First-principles data

SiO2 in P6322, hexagonal, -3% uniaxial strain along [1-100]; non-SCC DFTB (tight binding); volume: 14 Å³ per atom; vs observed: unstrained SiO2 (P3121): volume = 12.56 Å³/atom (diffraction)
W2MoCo2Si4 in P3m1; DFT-PBEsol; volume: 15 Å³ per atom
SiSn in P-3m1, -2% uniaxial strain along [11-20]; CHGNet 0.3.0 (machine-learned potential); volume: 27 Å³ per atom
Fe3GeO4 in I-42m, tetragonal; DFT (r2SCAN) (remark: not the ground state); volume: 13 Å³ per atom
LiTlTiF6 in P312, trigonal; DFT (r2SCAN); volume: 16 Å³ per atom
TaRe2S2Se4 in P3m1; rev-vdW-DF2; volume: 20 Å³ per atom
Mn2AlB2 MAB phase in Cmmm; CHGNet 0.3.0 (machine-learned potential); volume: 9 Å³ per atom; vs observed: volume = 9.35 Å³/atom (diffraction)
ZnAg2Mn2O6 in R-3, rhombohedral; DFT (r2SCAN); volume: 12 Å³ per atom
Sr2ScRuO6 in P4/mmm, tetragonal, P4/mmm order with 33% unlike pairs; SevenNet-0 (machine-learned potential); volume: 13 Å³ per atom
CrVMoN3 in P3m1, trigonal; DFT-PBEsol (remark: doubtful); volume: 9 Å³ per atom
NiAgSn2 in P21/m, monoclinic, -1.5% uniaxial strain along [010]; hybrid DFT (HSE06); volume: 19 Å³ per atom
CoAu5Al2Bi2 in P3m1, trigonal; MACE-MPA-0 (machine-learned potential); volume: 22 Å³ per atom